r2SCAN+rVV10 gives Pb2V3O18Se5 (space group Pnma, #62) (remark: in its own antiferromagnetic order) a magnetization M of 0.00 μB per atom.

rVV10 gives Pb3Sc5 (space group P63/mcm, #193) a magnetization M of 0.00 μB per atom.

DFT (r2SCAN) gives Fe2YbO4 (space group R-3m, #166) a magnetization M of 0.12 μB per atom.

hybrid DFT (HSE06) predicts that Heusler GaVMn2 has a magnetization M of 1.27 μB per atom. In the lab, GaVMn2 (Fm-3m) shows a net moment of 0.47 μB/atom (at 5 K, on a polycrystal).

optB88-vdW predicts that layered LiVO2 (space group R-3m) (remark: in its own antiferromagnetic order) has a magnetization M of 0.00 μB per atom.

RPBE predicts that α-MnMoO4 (space group C2/m) (remark: in its own antiferromagnetic order) has a magnetization M of 0.00 μB per atom.

rVV10 gives H-phase AlTi2C a magnetization M of 0.00 μB per atom.

PBE0 predicts that C14 Laves phase Cr2Ti has a magnetization M of 0.07 μB per atom.

DFT (r2SCAN) predicts that Zr5Ge3 (space group P63/mcm, #193) has a magnetization M of 0.00 μB per atom.

vdW-DF2 gives rutile NiF2 (space group P42/mnm) (remark: in its own antiferromagnetic order) a magnetization M of 0.00 μB per atom.

r2SCAN+D3 gives CsCl-type RhY a magnetization M of 0.00 μB per atom.

optB86b-vdW predicts that D03 Mn3Si (remark: in its own antiferromagnetic order) has a magnetization M of 0.00 μB per atom.

HSE06+D3 gives cubic CoSe2 (space group Pa-3, #205) (remark: D3 may have made this false) a magnetization M of 0.33 μB per atom.

r2SCAN+D4 gives monoclinic Al13Fe4 (remark: in its own antiferromagnetic order) a magnetization M of 0.00 μB per atom.

r2SCAN+U predicts that Ni2Mo3O8 (space group P63mc) has a magnetization M of 0.31 μB per atom.

B3LYP gives Tb3Fe5O12 (space group Ia-3d) (remark: 4f moments left out) a magnetization M of 0.25 μB per atom. In the lab, it shows a saturation moment per atom of 0.91 μB (garnet, 0 K).